DFT results

crystal, symmetry, case, method, remark, result, experiment
Mn2STe, #156, -, PBE, -, cell length a 3.774 Å; length of lattice vector c 6.359 Å; density ρ 5.706 g cm⁻³; avg. NN distance r_NN 2.642 Å, -
CdS3Zn2, #156, +1.2% equibiaxial strain in (0001), Stillinger-Weber (force field), -, strain energy 2.880 meV atom⁻¹; average of the two in-plane principal stresses (tension taken as positive) 1.804 GPa, -
AlIn5P6, #6, "+1% (001) biaxial strain, out-of-plane dimension fixed", LDA, -, calculated VBM–CBM gap 0.43 eV, -
SSe, #3, -, r²SCAN+rVV10, -, calculated VBM–CBM gap 1.07 eV, -
Sb3AlPAs3, Pm, -, PET-OMAD-S (machine-learned potential), -, formation energy from the elements -0.01 eV per atom, -
MgTiO3, C2/m, "+3% biaxial strain in the (001) plane, other dimensions held", MACE-MPA-0+D3(BJ) (machine-learned potential), -, strain energy 20.52 meV atom⁻¹; average of the two in-plane principal stresses (tension taken as positive) 9.489 GPa, -
Al2O6SrTi, #155, P = 5 GPa, r²SCAN, -, ΔV/V_0 -2.701 %, -
Al2GaInP4, #156, -, PBE0, -, calculated E_g (direct) 2.628 eV, -
Al3CoTi2, #99, P = 7.5 GPa, WC, -, calculated VBM–CBM gap 0.00 eV, -
GeBi4Te7, P-3m1, -, HSE06@PBE, -, calculated E_g (direct) 0.660 eV, band gap = 0.22 eV (0 K)
InN2Sc, #123, "uniaxial ε_[110] = +1%, ε_⊥ = 0", r²SCAN, -, lowest optical phonon frequency at Γ (imaginary shown as negative) 152.5 cm⁻¹, -
double perovskite Cs2AgSbBr6, Fm-3m, -, r²SCAN, -, effective mass of electrons 0.28 m₀, -
SrPbHf2O6, Pmm2, -, PBE+U, -, average volume per atom 14.4 Å^3/atom, -
chalcopyrite InLiTe2, -, +4.5% equibiaxial strain in (001), PBE, without LO-TO splitting, highest-frequency Γ mode without LO–TO splitting 266 cm⁻¹, -
Cs4Cu6Te5, #157, +0.8% equibiaxial strain in (11-20), PBE, -, average volume per atom 41.4 Å^3/atom, -
HfO3Sr, #63, -1% strain applied along the [100] axis, MACE-MPA-0 (machine-learned potential), -, strain energy 1.138 meV atom⁻¹; tension-positive uniaxial stress -2.646 GPa, -
Ba2CaReS6, #87, -, PET-OMAD-S (machine-learned potential), -, C11 74.41 GPa; C12 44.52 GPa; C13 51.88 GPa; C33 88.93 GPa; C44 0.18 GPa, -
La2O5Ti, #62, -2% equibiaxial strain in (001), PBEsol, -, average volume per atom 15.0 Å^3/atom, unstrained La2O5Ti (Pnma): volume = 15.47 Å³/atom (diffraction)
HfSe4Zr, #12, +0.5% equibiaxial strain in (100), PBE+D3(BJ), -, strain energy 0.511 meV atom⁻¹; average of the two in-plane principal stresses (tension taken as positive) 0.667 GPa, -
C3Si2Sn, #156, -2% equibiaxial strain in (0001), PBE, -, strain energy 13.71 meV atom⁻¹; average of the two in-plane principal stresses (tension taken as positive) -8.886 GPa, -
MnFePtNi5, Pmmm, -, SevenNet-0 (machine-learned potential), -, average volume per atom 11.8 Å^3/atom, -
FeLiO2, #141, -, PBE, -, average volume per atom 9.2 Å^3/atom, -
GaInN3Y, #12, P = 3 GPa, PBE, -, m_h* (harmonic average over directions) 0.651 m₀, -
AgCl2Cu, #156, +1.2% equibiaxial strain in (0001), GFN1-xTB (tight binding), -, average volume per atom 24.0 Å^3/atom, -